Simulation summary

Q: What does optB86b-vdW give for α-Sr3(PO4)2 [R-3m]?
A: The elastic constant C33 is 202 GPa, the elastic constant C44 is 47.1 GPa and the elastic constant C66 is 47.1 GPa.

Task: estimate the r2SCAN+D4 result for B1 CsF.
Answer: elastic constant C33 52.9 GPa, elastic constant C44 7.1 GPa and elastic constant C66 7.1 GPa
As measured, it has a C44 of 8 GPa (rocksalt, 298 K, room-temperature data).

Q: What does vdW-DF2 give for wolframite-type ZnWO₄?
A: The elastic constant C33 is 248 GPa, the elastic constant C44 is 50.5 GPa and the elastic constant C66 is 10.6 GPa.

Task: estimate the DFT-r2SCAN result for Au.
Answer: elastic constant C33 169 GPa, elastic constant C44 26.3 GPa and elastic constant C66 26.3 GPa
In experiments on it, the C44 is 41.95 GPa (single crystal, 293 K, adiabatic).

Q: What does HSE06+D3 give for NaCl?
A: The elastic constant C33 is 68.5 GPa, the elastic constant C44 is 13.5 GPa and the elastic constant C66 is 13.5 GPa.
Experiment gives it a C44 of 12.6 GPa (rock-salt, single crystal, 293 K) and a C66 of 12.8 GPa (single crystal).

Task: estimate the DFT (LDA) result for GdVO4 [I41/amd].
Answer: elastic constant C33 332 GPa, elastic constant C44 43.9 GPa and elastic constant C66 13.8 GPa

Task: estimate the rVV10 result for Ba [Im-3m].
Answer: elastic constant C33 13.3 GPa, elastic constant C44 11.2 GPa and elastic constant C66 11.2 GPa
Experiment gives it a C44 of 9.5 GPa (300 K, inelastic neutron scattering).

Task: estimate the DFT-PBEsol result for HoVO₄ [I4₁/amd, tetragonal].
Answer: elastic constant C33 329 GPa, elastic constant C44 47.0 GPa and elastic constant C66 18.5 GPa
When HoVO4 (I41/amd) is measured, the C33 is 310.5 GPa, the C44 is 48.5 GPa and the C66 is 16.07 GPa.

Q: What does B3LYP give for rocksalt TbN?
A: The elastic constant C33 is 315 GPa, the elastic constant C44 is 128 GPa and the elastic constant C66 is 128 GPa.

Q: What does HSEsol give for hausmannite (Mn₃O₄)?
A: The elastic constant C33 is 181 GPa, the elastic constant C44 is 56.9 GPa and the elastic constant C66 is 27.3 GPa.

Task: estimate the r2SCAN+rVV10 result for GaSb.
Answer: elastic constant C33 88.6 GPa, elastic constant C44 44.2 GPa and elastic constant C66 44.2 GPa
As measured, GaSb (F-43m) has a C44 of 44.4 GPa.

Q: What does revPBE give for AlTi₄N₃ MAX phase?
A: The elastic constant C33 is 354 GPa, the elastic constant C44 is 151 GPa and the elastic constant C66 is 148 GPa.